formula & space group & system & functional & remark & highest phonon wavenumber at q = 0 (without LO–TO splitting) [cm⁻¹] & experiment \\
\hline
rhombohedral AlBN₂ & R3m & biaxially strained by -2% in the (0001) plane & PBEsol & without LO-TO splitting & 1029 & - \\
tetragonal BaTiO3 & P4mm & - & SevenNet-0+D3(BJ) (machine-learned potential) & without LO-TO splitting & 548 & highest zone-centre phonon = 515 cm⁻¹ (single crystal, Raman) \\
trigonal PbZrNBi & P3m1 & - & PET-OMAD-S (machine-learned potential) & without LO-TO splitting & 598 & - \\
rhombohedral MgSiN₂ & R3m & - & PBE+D3(BJ) & without LO-TO splitting & 1049 & MgSiN2 (wurtzite-derived orthorhombic, Pna21): highest zone-centre phonon = 1026 cm⁻¹ (powder, Raman) \\